Calculated properties

CaGeSi (space group R3m, rhombohedral) by PBEsol => density of states within about 0.2 eV of the Fermi level 0.209 states/eV per atom, mean Fermi velocity 4.311 10⁵ m/s
1T-PtSe2 (space group P-3m1), on the lattice of PtS2 by vdW-DF-C09 (remark: doubtful: it relaxed to a cell whose proportions differ from the given one's by over 8%) => density of states within about 0.2 eV of the Fermi level 0.286 states/eV per atom, mean Fermi velocity 5.462 10⁵ m/s, shear modulus (Hill average) 62.86 GPa, Young's modulus (Hill average) 169.5 GPa, elastic constant C11 298.8 GPa, elastic constant C12 146.2 GPa
Al$_4$CuRh (space group I422, tetragonal), ε_[110] = -2%, uniaxial by PBE => lattice constant a 6.004 Å, lattice constant c 5.085 Å, density 4.972 g/cm³, mean distance to the nearest neighbour 2.567 Å, shortest distance from Rh to its first shell of neighbours 2.543 Å, longest distance from Rh to its first shell of neighbours 2.597 Å
B2 HgLa by PBE+D3 => energy of formation -0.50 eV/atom
2H-SZn, wurtzite starting geometry by HSE06@PBE => calculated band gap 3.47 eV; vs experiment: band gap = 3.91 eV (2H, 2 K, gap at Gamma)
θ-CuGa$_2$ (space group P4/mmm, tetragonal) by r2SCAN => density of states within about 0.2 eV of the Fermi level 0.250 states/eV per atom, mean Fermi velocity 11.63 10⁵ m/s
SeTeZr, 2D sheet, uniaxial strain of -2% in the sheet plane, transverse to the shortest primitive vector by PBEsol => calculated band gap 0.00 eV
Ge$_2$MnMo (space group P2$_1$, monoclinic), under biaxial strain of -1% in the (001) plane by MACE-MPA-0 (machine-learned potential) => volume 14.7 Å³/atom
PbSi5C6 (space group P3m1) by HSE06@PBE => calculated band gap 0.85 eV
O$_2$Sn (space group P$\bar{3}$m1, trigonal) by r2SCAN+D3(BJ) => volume 13.2 Å³/atom; vs experiment: O2Sn (P42/mnm): volume = 11.97 Å³/atom (diffraction)
Ge$_3$W$_5$ (space group P6$_3$/mcm, hexagonal), (10$\bar{1}$0) plane strained biaxially by +1%, remaining dimensions unchanged by SevenNet-0 (machine-learned potential) => energy relative to the unstrained cell 2.526 meV/atom, mean in-plane stress, positive in tension 3.744 GPa
Mo2VN3 (space group Cmc21) by PBE => density of states within about 0.4 eV of the Fermi level 0.472 states/eV per atom
SrAl3Ga (space group Cmme) by PET-OMat-S (machine-learned potential) => energy of formation -0.28 eV/atom
MnFeCo3Ni3 (space group R-3m), +1.6% biaxial strain in the (0001) plane by PBE => net moment 1.44 μB/atom
AlInO$_3$ (space group R3, rhombohedral), under biaxial strain of -1.5% in the (0001) plane by MACE-MPA-0 (machine-learned potential) => energy relative to the unstrained cell 6.510 meV/atom, mean in-plane stress, positive in tension -6.119 GPa
CaS$_4$Ti$_2$ (space group I4$_1$/amd, tetragonal) by LDA => net moment 0.14 μB/atom